DFT results

We ran B1WC on Zn₂Cd₂Se₃Te [Pm] and found that its calculated lowest direct band-gap energy E_dir is 1.618 eV. We ran TPSSh on Al2Te3 [Cc] (at 1.5 GPa) and found that its calculated lowest direct band-gap energy E_dir is 2.125 eV. Experimentally, Al2Te3 (hexagonal, P63mc) at ambient pressure has a band gap of 2.2 eV. When HfZrPtSe6 [P3m1] (+1% biaxial strain in the (0001) plane) is calculated with HSE06, the calculated lowest direct band-gap energy E_dir is 1.317 eV. We ran DD-RSH-CAM on Zn₂MgO₃ [I4/mmm] (+0.75% biaxial strain in the (001) plane) and found that its calculated lowest direct band-gap energy E_dir is 5.505 eV. Experimentally, Zn2MgO3 (alloy, P63mc) has a band gap of 3.99 eV (film, optical transmission). We ran r2SCAN+SOC on CuKSe [Cmcm] and found that its calculated lowest direct band-gap energy E_dir is 2.349 eV. When Rb2CsKAg4S4 [C2/m] (+1% biaxial strain in the (100) plane) is calculated with GW (G0W0@r2SCAN), the calculated lowest direct band-gap energy E_dir is 1.293 eV. When In4P2AsSb [P3m1] is calculated with M06-2X, the calculated lowest direct band-gap energy E_dir is 2.253 eV. When selenium tetrafluoride (SeF₄) [P2₁] (at 2 GPa) is calculated with SCAN0, the calculated lowest direct band-gap energy E_dir is 6.803 eV. When SnPtScLi [F-43m] (+3% biaxial strain in the (001) plane) is calculated with HSEsol, the calculated lowest direct band-gap energy E_dir is 1.578 eV. When ScLaNa₂SeS₃ [Pm] is calculated with HSE06, the calculated lowest direct band-gap energy E_dir is 2.851 eV. We ran HSE06 on GaAl₃InCuO₈ [R3m] (-1.5% biaxial strain in the (0001) plane) and found that its calculated lowest direct band-gap energy E_dir is 1.623 eV, its energy relative to the unstrained structure is 5.015 meV/atom and its mean in-plane stress σ∥ (positive = tensile) is -5.405 GPa. When 3R-tungsten disulphide [R3m] (+4.5% shear strain between [1-100] and [11-20]) is calculated with DD-r2SCANH, the calculated lowest direct band-gap energy E_dir is 2.338 eV. Experimentally, unstrained WS2 (3R, R3m) has a smallest direct gap of 2.06 eV (77 K, A exciton transition energy, exciton binding not added). We ran HSE06 on LaNaS2 [R3m] and found that its calculated lowest direct band-gap energy E_dir is 3.688 eV. When Sn₂Cr [I4/mmm] is calculated with r2SCAN (remark: doubtful: the gap is so narrow that the bands may be crossed or inverted), the calculated lowest direct band-gap energy E_dir is 0.161 eV. When tin tetrabromide (SnBr₄) [I-42m] is calculated with HSE06+D3, the calculated lowest direct band-gap energy E_dir is 4.033 eV. When PbPtF₆ [R-3] is calculated with HSE12s (remark: doubtful: it relaxed to a cell whose proportions differ from the given one's by over 8%), the calculated lowest direct band-gap energy E_dir is 4.990 eV.